Calculated properties

formula, symmetry, system, functional, remark, average volume per atom [A^3/atom], experiment
Ti3NbO8, C2/m, -, DFT (PBEsol), -, 10.7, -
Cu5In3O4, Cm, at 4.5 GPa, DFT (PBEsol), -, 14.7, -
Sc2TaNbO8, P2, +2.4% uniaxial strain along [100], MACE-MPA-0 (machine-learned potential), -, 12.1, -
1T-palladium diselenide, P-3m1, at 3 GPa, PET-MAD-S 1.6 (machine-learned potential), -, 19.2, PdSe2 (Pbca) at ambient pressure: volume 21.20 Å³/atom (diffraction)
C15 Zn2Zr, Fd-3m, at 5 GPa, MACE-MPA-0 (machine-learned potential), -, 16.0, Zn2Zr (Fd-3m) at ambient pressure: volume 16.86 Å³/atom (diffraction)
cubic lithium bismuthide, Fm-3m, -, DFT (PBEsol), -, 18.3, -
L12 Cu3Fe, Pm-3m, -, optB88-vdW, not the ground state, 12.1, -
WCdMg2O6, Imm2, -, SevenNet-0 (machine-learned potential), -, 15.8, -
Ga2AlNSb2, I-4m2, +1% biaxial strain in the (110) plane, PET-MAD-S 1.6 (machine-learned potential), -, 22.3, -
SnPbRb2I6, P4/mmm, -, PET-OMat-S+D3(BJ) (machine-learned potential), -, 48.3, -
PbCdS2, P3m1, -, PET-OMat-S (machine-learned potential), -, 30.8, -
Hg5Se4Te, I-4m2, -, PET-MAD-S 1.6 (machine-learned potential), -, 30.9, -
rock salt cadmium sulphide, -, -, PBE+D3(BJ), -, 19.8, CdS (F-43m): volume 24.81 Å³/atom (diffraction)
TiMoCSn, Pmm2, at 3 GPa, DFT-LDA, -, 16.4, -
tellurium, C2/m, at 2 GPa, DFT (PBEsol), -, 28.6, Te (P3121) at ambient pressure: volume 34.00 Å³/atom (diffraction)
ScCu2InO4, P2/m, +0.5% biaxial strain in the (001) plane, SevenNet-0 (machine-learned potential), -, 13.8, -